| formula | space group | case | theory | result | experiment |
|---|---|---|---|---|---|
| BiSBr | Pnma | - | DFT-r2SCAN | electronic permittivity 8.11 | - |
| YPt2In | Fm-3m | wavelength: 633, thickness: 10 | PBEsol, from the optical spectrum | plasma energy of the free electrons 6.49 eV | - |
| LiPtAl2 | Fm-3m | wavelength: 800, thickness: 10 | PBEsol, for the best-conducting or the mean polarisation | energy of the lowest plasmon for the best-conducting or the mean polarisation 2.09 eV | - |
| Li10N3Br | P-6m2 | - | DFT-HSE06 | computed band gap 2.51 eV | - |
| Rb2GeBr4 | I4/mmm | - | r2SCAN+rVV10 | volume 35.7 Å³ per atom | - |
| LiOH | P4/nmm | - | DFT-r2SCAN | volume 8.8 Å³ per atom | volume = 9.08 Å³/atom (diffraction) |
| SrSb3 | Fm-3m | wavelength: 532, thickness: 10 | PBEsol, for the best-conducting or the mean polarisation | energy of the lowest plasmon for the best-conducting or the mean polarisation 13.61 eV | - |
| Mg3GaN | Pm-3m | - | linear response in r2SCAN | electron-phonon coupling λ in r2SCAN 0.33 | - |